Simulation summary

Within SCAN, MgZnO2 [P-4m2] is found to have a calculated bandgap of 2.17 eV. Measurements on Mg0.5Zn0.5O (alloy) find a band gap of 4.5 eV (film).

rock-salt tin telluride [Fm-3m] (under biaxial strain of +2% in the (111) plane, other dimensions fixed) was studied in DFT-r2SCAN (remark: doubtful: the gap is so narrow that the bands may be crossed or inverted), where its calculated bandgap equals 0.11 eV. In the lab, unstrained SnTe (NaCl type, Fm-3m) shows a band gap of 0.18 eV (300 K).

FrAu2CuSe2 [C2/m] (uniaxial strain ε = +2% along [010]) was studied in DFT-r2SCAN, where its calculated bandgap equals 1.53 eV.

Hf2V [P4/nmm] was studied in DFT-HSE06, where its calculated bandgap equals 0.00 eV.

L12 NbRh3 (under biaxial strain of +3% in the (110) plane, other dimensions fixed) was studied in DFT-r2SCAN, where its calculated bandgap equals 0.00 eV.

Pb3Si5 [Pmm2] was studied in HSE12s, where its calculated bandgap equals 0.00 eV.

In5Al2As4P3 [R3m] was studied in AM05, where its calculated bandgap equals 0.30 eV.

Within SCAN0, ZnIn2S2Se2 [P1] (at 6 gigapascals) is found to have a calculated bandgap of 3.18 eV.

Within revTPSS, Y2Ni2Te [P-6m2] (-2% (0001) biaxial strain) is found to have a calculated bandgap of 0.00 eV.

Within DFT-HSE06, Ba2SeTe [R-3m] is found to have a calculated bandgap of 2.34 eV.

Sr2ZnO3 [Pnma] was studied in evGW0@r²SCAN, where its calculated bandgap equals 4.66 eV.

Within HISS, In2Ga2S3Se [Cm] (+3% biaxial strain in the (100) plane) is found to have a calculated bandgap of 1.56 eV.

Sc6AlGaN2 [Fm-3m] was studied in rMS-RPBEl, where its calculated bandgap equals 0.00 eV.

Within r²SCAN+rVV10, manganese diselenide [P63/mmc] (in the VSe2 lattice) is found to have a calculated bandgap of 0.00 eV.

Within PBEsol+DMFT, ZrNbRu2 [Fm-3m] is found to have a calculated bandgap of 0.00 eV.

Within DFT-HSE06, PbCdSn2S4 [C2/m] is found to have a calculated bandgap of 0.97 eV.

Within DFT-HSE06, anti-Ruddlesden–Popper Ca4Bi2O is found to have a calculated bandgap of 1.50 eV.

Within LDA (VWN), Hf2IrNi3 [R-3m] is found to have a calculated bandgap of 0.00 eV.

CsRbBr2F2 [I4mm] was studied in HSE12s, where its calculated bandgap equals 3.82 eV.

CaSn2Te3 [Immm] was studied in DFT-HSE06, where its calculated bandgap equals 0.93 eV.

Within M11, InBiO4 [P2/c] (+3% (001) biaxial strain) (remark: doubtful) is found to have a calculated bandgap of 6.05 eV.

Within LDA+SOC, MnHfN2 [P3m1] (in the ZnHfN2 lattice) is found to have a calculated bandgap of 0.00 eV.

Within DD-r²SCANH, KTlInTaSe4 [I222] is found to have a calculated bandgap of 2.82 eV.

Within DFT-PBEsol, Sc2S2Te [Immm] (+4.5% (100) biaxial strain) is found to have a calculated bandgap of 0.37 eV.

Within TM, calcium peroxide [Cmcm] (remark: doubtful: it relaxed to a cell whose proportions differ from the given one's by over 8%) is found to have a calculated bandgap of 2.30 eV.

LiCuIn2Te4 [I-42m] was studied in DFT-PBEsol, where its calculated bandgap equals 0.33 eV.

Within HISS, ZrSi2CGe2 [Imm2] (+1.5% (100) biaxial strain) is found to have a calculated bandgap of 0.00 eV.

germanium tetrafluoride [I-43m] (at 1 gigapascals) was studied in DFT (LDA), where its calculated bandgap equals 4.47 eV.

Within HISS, chalcopyrite CdSnAs2 [I-42d] is found to have a calculated bandgap of 0.64 eV. In the lab, it shows a band gap of 0.26 eV.

magnesium selenide [Pmmn] was studied in DFT-PBEsol, where its calculated bandgap equals 2.49 eV. In the lab, MgSe (zincblende, F-43m) shows a band gap of 4.0 eV.

Within DFT (LDA), barium orthogermanate [Pnma] is found to have a calculated bandgap of 4.12 eV.

Within DFT-HSE06, Mg2SeTe [P4/mmm] is found to have a calculated bandgap of 1.41 eV.